First-principles data

At the r2SCAN meta-GGA level, LaMg₄Tl₂ [P4₂/mnm, no. 136] shows a total magnetic moment per atom of 0.00 μB/atom.

At the HSE06 hybrid DFT level, TlLaO₃ [P2₁/m, no. 11] shows a computed lowest direct bandgap of 2.93 eV, a ρ_calc of 7.13 g/cm^3 and a decomposition energy ΔE_d (compound minus competing phases) of 57 meV atom⁻¹.

At the r2SCAN meta-GGA level, B2 TbMg (remark: 4f moments left out) shows a total magnetic moment per atom of 0.00 μB/atom.

According to G0W0 with spin-orbit coupling, RaSi2O5 [C2/c] has a computed bandgap energy of 7.63 eV.

At the HSE06 hybrid DFT level, ordered CuIn₀.₅Al₀.₅Te₂ [I4̄, no. 82] (temperature: 300) shows a HSE06 BTE lattice thermal conductivity κ_L in the best-conducting direction at room temperature of 6.73 W/(m K), a mean lattice contribution to the thermal conductivity at room temperature with all elements monoisotopic (Boltzmann equation, HSE06) of 6.80 W/(m K), a relative contribution of four-phonon processes to the scattering of heat-carrying modes at room temperature, from the Boltzmann transport equation with HSE06 of 15.0 %, a Λ at κ_cum/κ_L = 0.5 (HSE06 phonon BTE, 300 K) of 132.9 nm, an a-axis lattice thermal conductivity at room temperature (BTE, HSE06) of 6.73 W/(m K) and a lattice thermal conductivity along the b axis at room temperature from the Boltzmann transport equation with HSE06 of 6.73 W/(m K).

At the HSE06, without spin-orbit coupling level, monocalcium aluminate [P2₁/m, no. 11] shows a computed photodiode E_g of 6.89 eV.

At the Meep, on r²SCAN level, B2 FeCo [Pm3̄m, no. 221] shows a wire-grid polarizer extinction ratio at 248 nm of 18.4 dB and a WGP transmittance at 248 nm of 48 %.

According to r²SCAN+rVV10, La₃ZnSi₂ [Pnma, no. 62] has a ρ_calc of 5.69 g/cm^3, a decomposition energy ΔE_d (compound minus competing phases) of 21 meV atom⁻¹, a cohesive energy of 4.67 eV per atom and a total DOS at the Fermi energy of 0.47 per eV per atom.

At the isotropic Eliashberg theory in r²SCAN level, Li₃La₂Ni₂ [Cmmm, no. 65] shows a T_c (iso. Eliashberg, r2SCAN, incl. any SOC correction) of 1.8 K.

According to r2SCAN meta-GGA, La₆Ga₁₁NbO₂₈ [C2, no. 5] has an enthalpy of formation of -2.73 eV per atom.

At the HSE06 hybrid DFT level, Ga₂Si₂O₇ [P2₁/c, no. 14] shows a computed bandgap energy of 5.89 eV.

At the r2SCAN meta-GGA level, Sc₄Ni₄Ge₇ [I4/mmm, no. 139] shows a ρ_calc of 6.69 g/cm^3, a decomposition energy ΔE_d (compound minus competing phases) of 27 meV atom⁻¹, a cohesive energy of 4.78 eV per atom and a total DOS at the Fermi energy of 0.40 per eV per atom.

At the r2SCAN meta-GGA level, Y₂InSn₃ [Amm2, no. 38] shows an atomic volume of 26.1 Å3/atom.

According to Boltzmann equation in the hybrid HSE06, Nb₃N₂ [Immm, no. 71] (temperature: 60) (remark: without scattering by electrons; metallic, and in good metals electrons carry most of the heat; the lattice part leaves out scattering by electrons, so may be too high) has a direction-averaged lattice thermal conductivity κ_lat at 60 K from the HSE06 phonon BTE of 184.99 W/(m K), a phonon thermal conductivity κ_ph in the direction where it is lowest, from the Boltzmann equation with HSE06 at 60 K of 156.69 W/(m K) and a κ_L,max/κ_L,min at 60 K (HSE06, BTE) of 1.31.

At the r2SCAN meta-GGA level, Zr₅Al₃ [I4/mcm, no. 140] shows an enthalpy of formation of -0.43 eV per atom. As measured, it has a formation enthalpy of -384 kJ/mol (Knudsen effusion).

At the HSE06 with independent particles, at long wavelengths level, La3AlO6 [Ia-3] (wavelength: 193) shows a zero-frequency refractive index n(0) from HSE06 bands in the IPA of 1.93 and a long-wavelength birefringence in the independent-particle approximation with HSE06 bands of 0.000.

At the r2SCAN meta-GGA level, a (411)-oriented ZrMo₇ surface [Im3̄m, no. 229] shows an E_surf of 3.09 J m-2.

At the r²SCAN+rVV10 level, a (112̄2)-oriented LiAsF₆·3H₂O surface [P6₃mc, no. 186] shows an E_surf of 0.24 J m-2.

At the r²SCAN, for the best-conducting or the mean polarisation level, Sr₂TaNb₄O₉ [P4/mmm, no. 123] shows an interband onset energy (interband ε₂ = 1, best-conducting or average polarisation) of 0.65 eV.

At the r2SCAN meta-GGA level, thiospinel magnesium thiochromite shows an atomic volume of 18.8 Å3/atom.

According to r2SCAN meta-GGA, a (100)-oriented surface of maleevite (BaSi₂B₂O₈) has an E_surf of 0.63 J m-2.

At the r2SCAN meta-GGA level, Mo₉NiSi₆ [I4̄2m, no. 121] shows a total magnetic moment per atom of 0.00 μB/atom.

According to r²SCAN with independent particles and HSE06's gap, at 589 nm, smirnite (Bi₂O₂(TeO₃)) (gap: HSE06, wavelength: 589, thickness: 500) has a real part of the refractive index at 589 nm (provided the direct gap exceeds the photon energy) of 2.289 and a birefringence at 589 nm (if below the direct band gap) of 0.061.

At the r2SCAN meta-GGA level, Zr3CuO [Cmcm] shows a line resistivity at 8 nm linewidth and 300 K (square cross-section, r2SCAN with any spin-orbit coupling correction) of 58.7 uOhm cm, an electron momentum relaxation time at room temperature (Drude model) of 5.69 fs, a r2SCAN Ziman electron-phonon resistivity at 77 K, SOC-corrected where applicable of 15.90 uOhm cm, a plasma energy ħω_p (r2SCAN) of 3.06 eV, a (1/ρ)(dρ/dT) of the phonon-limited resistivity at room temperature in r2SCAN with any SOC correction of 0.359 % per K and a r2SCAN electrical resistivity anisotropy ratio (max/min, including any SOC correction) of 3.60.

At the r²SCAN+U level, Li₄Ni₃Fe(PO₄)₄ [Pm, no. 6] shows a maximum local moment m_max of 3.45 μ_B, a magnetisation μ_0M of 0.08 T and an energy change from FM to the most stable non-FM ordering of -10 meV per magnetic atom.

At the r2SCAN meta-GGA level, Zr2SiSb3 [P21/m] shows a mean imaginary relative permittivity ε″ due to interband transitions in the 800–2500 nm range of 18.8, a ⟨σ_abs⟩/V over the 700–1350 nm band for a small sphere in H₂O of 3.7 μm² per μm³ and a ⟨σ_abs⟩/V over the 400–700 nm band for a small sphere in H₂O of 8.4 μm² per μm³.

At the r²SCAN+rVV10 level, Ca₂BiO₄ [Pbam, no. 55] shows a rigidity modulus of 57 GPa and a Young's modulus of 146 GPa.

According to DD-r²SCANH with spin-orbit coupling, Ag3SnP7 [P21/m] has a DD-r²SCANH direct–fundamental gap difference E_g,dir − E_g of 0.12 eV.

At the r2SCAN meta-GGA level, Zr₅N₂ [C2/c, no. 15] shows an enthalpy of formation of -1.17 eV per atom.

According to r2SCAN meta-GGA, MgHf2N3 [Immm] has a bulk elastic modulus of 237 GPa.

According to r2SCAN meta-GGA, MnFe₄Si₃ [Im3̄m, no. 229] has an enthalpy of formation of -0.25 eV per atom.

According to HSE06 hybrid DFT, SrLaZnRuO₆ [Pc, no. 7] has a computed lowest direct bandgap of 2.71 eV and a bandgap calculated with spin–orbit coupling (SOC) of 2.59 eV.